Simulation summary

Within r2SCAN, Al₄Co₃Ir (Pmmm, orthorhombic) is found to have a volume of 11.9 Å³/atom.
zircon dysprosium vanadate was studied in PET-OMat-S+D3(BJ) (machine-learned potential), where its volume equals 13.5 Å³/atom. In the lab, it shows a volume of 13.42 Å³/atom (diffraction).
Within r2SCAN+D3(BJ), S₂Se₂TiZr (P2/m, monoclinic) is found to have a volume of 22.3 Å³/atom.
Within PET-OMat-S (machine-learned potential), Cu₂HgS₄Sn (Fmm2, orthorhombic) is found to have a volume of 21.9 Å³/atom.
BCV₃ (Cmcm, orthorhombic) was studied in r2SCAN, where its volume equals 10.0 Å³/atom.
Al₃Ga₂InN₆ (P1, triclinic) was studied in PBEsol, where its volume equals 11.5 Å³/atom.
Within HSE06, Ag₂GeS₄Sr (Pmn2₁, orthorhombic) is found to have a volume of 24.8 Å³/atom.
Within PBEsol, Mo8Rh4Al3Ni (I4/mmm) is found to have a volume of 14.4 Å³/atom.
Within PET-OMat-S (machine-learned potential), Au3InSb2 (Cmcm) is found to have a volume of 24.1 Å³/atom.
magnesium orthosilicate (Mg₂SiO₄) (Fddd, orthorhombic) was studied in rigid-ion Morse (force field), where its volume equals 10.9 Å³/atom. When Mg2SiO4 (Pnma) is measured, the volume is 10.37 Å³/atom (298 K, diffraction).
Within HISS+SOC, IrPt2AgO6 (R3) is found to have a volume of 11.3 Å³/atom.
Pb2FeTaO6 (I4/m) was studied in r2SCAN (remark: not the ground state), where its volume equals 12.8 Å³/atom.
PdPtSi (P4/nmm) was studied in HSE06, where its volume equals 14.9 Å³/atom.
Cd₄SSe₂Te (Pm, monoclinic) was studied in PET-OMAD-S+D3(BJ) (machine-learned potential), where its volume equals 27.7 Å³/atom.
Ag₄Ge₈HfNb₃ (I4mm, tetragonal) was studied in r2SCAN, where its volume equals 17.0 Å³/atom.
Within r2SCAN, ordered In₀.₅Al₀.₅Bi (I4̄2d, tetragonal) is found to have a volume of 35.2 Å³/atom.
Within r2SCAN+D3(BJ), B₄S₄Se₃Te (P1, triclinic) is found to have a volume of 23.7 Å³/atom.
Hf3TiZr4O4 (P3m1) was studied in PBEsol, where its volume equals 15.0 Å³/atom.
Within MACE-MPA-0 (machine-learned potential), InScZn (P6₃mc, hexagonal) is found to have a volume of 20.4 Å³/atom.
CsF₃In (R3̄, rhombohedral) was studied in HSE06, where its volume equals 21.4 Å³/atom.
Within PBEsol, holmium dodecaboride (HoB₁₂) (Fm3̄m, cubic) is found to have a volume of 7.9 Å³/atom.
Pb3Se2Te (P-3m1) was studied in r2SCAN, where its volume equals 31.2 Å³/atom.
Within PET-MAD-S 1.6 (machine-learned potential), Mo₃Ru₅ (P6̄m2, hexagonal) is found to have a volume of 14.3 Å³/atom.
Within PET-MAD-S 1.6 (machine-learned potential), InPd₄Pt₂ (C2/m, monoclinic) is found to have a volume of 15.6 Å³/atom.